DFT results

[r2SCAN+D4] BaSrBiSbO6 (Cm, #8): formation energy from the elements = -2.27 eV/atom
[CHGNet 0.3.0 (machine-learned potential)] Ga3P2Sb (Cm, #8) (remark: without LO-TO splitting): highest phonon wavenumber at q = 0 (without LO–TO splitting) = 259 1/cm; vs experimental value: Ga3P2Sb (alloy, F-43m): highest zone-centre phonon 335 cm⁻¹ (film, Raman scattering)
[r²SCAN] HgHfF6 (R-3, #148) (remark: doubtful: it relaxed to a cell whose proportions differ from the given one's by over 8%): static dielectric constant κ = 8.6
[GGA-PBEsol] RuLiZn2 (P4/mmm): c33 = 176.4 GPa, c44 = 108.8 GPa, direction-averaged Drude plasma frequency = 5.611 eV, intraband plasma frequency ω_p (E ∥ ab) = 6.022 eV, c-axis Drude plasma frequency = 4.680 eV, directionally averaged resistivity–mean free path product = 9.907 10⁻¹⁶ Ω m²
[HSE] VRuCoSi3 (R3m, #160), biaxial ε_∥ = -1%, (0001) plane: theoretical bandgap energy = 0.00 eV
[r²SCAN] half-Heusler ScPtSb: unit cell dimension a = 6.357 angstrom, crystal density = 9.356 g cm⁻³, average distance from each atom to its closest neighbor = 2.753 angstrom, mean bond length at the Sb site for 4-fold coordination = 2.753 angstrom; vs experimental value: a = 6.312 Å (powder)
[GGA-PBEsol] CsIn2 (Imma): mean density of states in a window of roughly ±0.2 eV centred on E_F = 0.797 states/eV per atom, isotropic shear modulus μ (Hill approximation) = 10.38 GPa, isotropic Young's modulus in the Voigt–Reuss–Hill (VRH) scheme = 26.82 GPa, Poisson's ratio (Voigt–Reuss–Hill average) = 0.291, isotropic aggregate V_P = 2.468 km/s, v_t (polycrystal) = 1.339 km/s
[HSE] LuPdCuSn (F-43m, #216): cell volume per atom = 18.2 Å3/atom